DFT results

When monoclinic HfPdSe4 (No. 10) is calculated with rev-vdW-DF2, the volume is 22.7 A^3/atom.
We ran PBE on δ-WN (P-6m2) (+0.8% uniaxial strain along [1-100]) and found that its volume is 10.4 A^3/atom. In experiments on unstrained WN (P-6m2), the volume is 10.23 Å³/atom (diffraction).
When anti-CdI2-type dititanium oxide ((0001) plane strained biaxially by -3%) is calculated with GFN1-xTB (tight binding), the volume is 12.1 A^3/atom.
We ran MACE-MPA-0 (machine-learned potential) on trigonal SrAl2Si2 (No. 164) (at a pressure of 1 GPa) and found that its volume is 22.2 A^3/atom.
When rhombohedral MgZnHg6SeSTe6 (No. 160) ((0001) plane strained biaxially by -0.75%) is calculated with PET-OMat-S+D3(BJ) (machine-learned potential), the volume is 31.4 A^3/atom.
When CsCl-type cesium hydride (No. 221) is calculated with PBE, the volume is 28.7 A^3/atom. Measurements on CsH (Fm-3m) find a volume of 32.40 Å³/atom (diffraction).
We ran PBEsol on monoclinic TiWN (No. 8) ((001) plane strained biaxially by -1.5%) and found that its volume is 11.7 A^3/atom.
We ran PBEsol on tetragonal KEuHfNbO6 (No. 131) and found that its volume is 13.2 A^3/atom.